Sc3AlN4 (space group C2/m), -0.8% biaxial strain in the (001) plane
functional: GGA-PBEsol
remark: without LO-TO splitting
maximum zone-center phonon frequency (no LO-TO splitting): 674 cm^-1

TiSSe, sheet
functional: GGA-PBE
density of electronic states g(E) within roughly 0.2 eV on either side of the Fermi level: 0.229 states/eV per atom
in-plane ⟨Y2D⟩: 62.35 N/m

ordered Ge0.125Si0.875 (space group Pm), using the SnSi7 cell parameters
functional: GFN1-xTB (tight binding)
calculated smallest direct gap: 0.564 eV

HfSiGe2 (space group Pm)
functional: GGA-PBE
average volume per atom: 21.5 Å³ per atom

WMoSe2Te2 (space group P3m1)
functional: optB88-vdW
hole effective mass mh* harmonically averaged over directions: 1.068 m_e

CdHgSe2 (space group P3m1), +0.75% uniaxial strain along [1-100]
functional: Stillinger-Weber (force field)
remark: without LO-TO splitting
maximum zone-center phonon frequency (no LO-TO splitting): 249 cm^-1

La2NiAlO6 (space group P4/mmm)
functional: GGA-PBE
remark: doubtful: it includes the strain energy of another functional's geometry
formation enthalpy: -2.85 eV atom⁻¹

ordered Sn0.5Si0.25Ge0.25O2 (space group Pmmm), -1% equibiaxial strain in (001)
functional: GGA-PBEsol
lattice parameter along the a axis: 2.978 angstrom
cell parameter along the b axis: 6.351 angstrom
c lattice constant: 6.560 angstrom
mass density: 6.237 g/cm3
mean nearest-neighbour distance: 1.895 angstrom
minimum first-shell distance around Si: 1.784 angstrom

TiTaRuCo5 (space group Pmm2)
functional: GGA-PBEsol
formation enthalpy: -0.26 eV atom⁻¹

W4AlN5 (space group I4/m), under an applied pressure of 3 GPa
functional: r²SCAN
average volume per atom: 9.8 Å³ per atom

ordered Si0.5Ge0.5 (space group P-3m1)
functional: PET-OMat-S (machine-learned potential)
remark: without LO-TO splitting
maximum zone-center phonon frequency (no LO-TO splitting): 471 cm^-1
lab value: Si0.5Ge0.5 (diamond-type random alloy, Fd-3m): highest zone-centre phonon 490 cm⁻¹ (film, 300 K, Raman scattering)

Te2Nb2O9 (space group Fdd2)
functional: HSE06
calculated smallest direct gap: 4.232 eV

TaTi4C5 (space group R-3m), +1.5% uniaxial strain parallel to [0001]
functional: GFN1-xTB (tight binding)
average volume per atom: 9.4 Å³ per atom

SrSi2 (strontium disilicide) (space group P6/mmm)
functional: GGA-PBEsol
formation enthalpy: -0.38 eV atom⁻¹
lab value: SrSi2 (I41/amd): formation enthalpy -120.9 kJ/mol, or -0.4177 eV/atom (298 K, Knudsen effusion mass spectrometry and weight loss)

AlI3 (aluminum iodide), two-dimensional structure, in-plane strain: +3%, biaxial
functional: HSE06
calculated E_gap: 3.49 eV

alpha-cesium tin iodide, +0.8% uniaxial strain parallel to [001]
functional: r²SCAN
calculated smallest direct gap: 0.495 eV

ordered PbSi0.5Ge1.5 (space group Cm)
functional: revPBE
remark: doubtful: it includes the strain energy of another functional's geometry
formation enthalpy: 0.27 eV atom⁻¹

Mn2SnTiO6 (space group R3)
functional: MACE-MPA-0 (machine-learned potential)
compression modulus: 163 GPa

AgInPCl (space group P-6m2), under an applied pressure of 4 GPa
functional: GGA-PBE
lattice parameter along the a axis: 4.529 angstrom
c lattice constant: 5.483 angstrom
mass density: 4.929 g/cm3
mean nearest-neighbour distance: 2.615 angstrom
minimum first-shell distance around P: 2.615 angstrom
longest center-to-vertex distance in the P coordination polyhedron: 2.741 angstrom

ScYAlN3 (space group P3m1)
functional: HSE06
calculated E_gap: 3.30 eV

GaAl2Sb3 (space group P3m1), at 3 GPa
functional: GGA-PBEsol
remark: without LO-TO splitting
maximum zone-center phonon frequency (no LO-TO splitting): 341 cm^-1

KSe (dipotassium diselenide) (space group P-62m), using the KTe cell parameters
functional: GGA-PBEsol
remark: without LO-TO splitting
maximum zone-center phonon frequency (no LO-TO splitting): 250 cm^-1

ordered CuS0.8Se0.2 (space group R3m)
functional: PET-MAD-S 1.6 (machine-learned potential)
formation enthalpy: -0.28 eV atom⁻¹

alpha-lithium gallate, -1.2% uniaxial strain parallel to [11-20]
functional: MACE-MPA-0+D3(BJ) (machine-learned potential)
average volume per atom: 8.7 Å³ per atom
lab value: unstrained LiGaO2 (Pna21): volume 10.75 Å³/atom (diffraction)